Calculated properties

Task: estimate the PBEsol result for Sn2NiPd (P-3m1, #164).
Answer: volume 18.4 Å³ per atom

Task: estimate the PBEsol result for Al2PAs (R3m) (-0.5% biaxial strain in the (0001) plane).
Answer: volume 21.5 Å³ per atom

In experiments on GeO2 (P42/mnm), the volume is 9.20 Å³/atom (diffraction).
Task: estimate the r2SCAN+D3(BJ)-ATM result for rutile GeO2.
Answer: volume 9.3 Å³ per atom

Q: What does PBE+D3(BJ) give for HgKNaTe2 (P-4m2, #115)?
A: The volume is 36.5 Å³ per atom.

Q: What does PET-OMat-S (machine-learned potential) give for Mn3Ta3Sb2 (Pmm2, #25) (+2.4% biaxial strain in the (010) plane)?
A: The volume is 17.5 Å³ per atom.

Task: estimate the PBEsol result for Ir3WO8 (C2/m, #12) (+0.75% biaxial strain in the (100) plane).
Answer: volume 10.8 Å³ per atom

Q: What does PBE+D3(BJ) give for Cd2PCl (R3m)?
A: The volume is 27.9 Å³ per atom.

Q: What does MACE-MPA-0 (machine-learned potential) give for ilmenite-type ZnTiO3 (R-3) (-1.2% biaxial strain in the (11-20) plane)?
A: The volume is 10.6 Å³ per atom.